According to PBE, hexagonal AgKTe (P6_3/mmc, hexagonal) has a cell volume per atom of 33.1 A^3/atom.
At the r²SCAN+rVV10 level, WNBr3 (Pmc21) shows a cell volume per atom of 29.1 A^3/atom.
At the PBE level, hexagonal Nb (P6/mmm, hexagonal) shows a cell volume per atom of 18.7 A^3/atom. As measured, Nb (Im-3m) has a volume of 18.56 Å³/atom (diffraction).
At the r²SCAN level, rhombohedral Ta4Pb3O13 (R3m, rhombohedral) shows a cell volume per atom of 14.8 A^3/atom.